Computed values

Crystal; Space group; Functional; Remark; Computed band gap [eV]; measured
MgCd3O4; R-3m; HSE; -; 1.70; -
Ba2ThZrO6; P2_1/c; HSE; -; 5.44; -
AuGaSe2; I-42d; r2SCAN+rVV10; -; 0.00; -
orthorhombic perovskite GdGaO3; -; HSE; -; 5.67; -
Ba8Zr3TiSe2S14; P4mm; HSE; -; 0.98; -
Na12Nb4O15(O2); P1; HSE; -; 4.90; -
AgMn2InTe4; I-42m; HSE; -; 2.11; -
CuZnScS3; R3m; HSE; -; 1.96; -
RbBS2; R-3c; r²SCAN; -; 3.15; -
Cd16Ga16O15N16Te; P1; HSE; -; 1.28; -
CaSn3F12; P-1; r²SCAN; -; 4.09; -
GeSi7; Pmma; HSE; -; 0.97; -
Ca2AlTaO6; R-3; HSE; -; 5.78; -
MgInO(BO3); Pnma; HSE; -; 4.45; -
ZrSF2; Pmma; DD-r2SCANH with spin-orbit coupling; -; 2.88; -
Hf2SnO5; P-1; HSE; -; 2.99; -
Tm2ZrNi2; P-1; r²SCAN; 4f levels left out; 0.00; -
Y2CdWO7; Cmcm; HSE; -; 2.77; -
CaLu2ZrTe6; C2/m; r2SCAN+rVV10; -; 0.53; -
LaMo6O12; I4/m; HSE; -; 0.00; -
cadmium thiogallate (CdGa2S4); -; HSE; -; 3.31; band gap 3.44 eV
Ti4Ge3N8; R-3m; r²SCAN; -; 0.00; -
As2O5; C2/c; HSE; -; 3.89; -
Mo17SiS36; P-6m2; HSE06+D3; -; 0.30; -
MgGeV2O8; C2/m; HSE; -; 3.55; -
Rb3Lu2Sc7Te12; C2/m; GGA-PBEsol; -; 0.00; -
EuY7Si7O24(PO4); P1; HSE; -; 2.37; -
Ag24CAs7HS31; Cm; r2SCANh; -; 1.50; -
PbWO4; P2_1/m; HSE; -; 5.12; PbWO4 (scheelite, I41/a): band gap 3.9 eV
Ta2Fe3GaAs; R3m; DD-r2SCANH with spin-orbit coupling; -; 0.94; -
Cs2Rb3Sr2Ta2O8F3; P-1; HSE; -; 5.03; -
Cs3ScTe3; C2/m; r2SCAN+rVV10; -; 2.09; -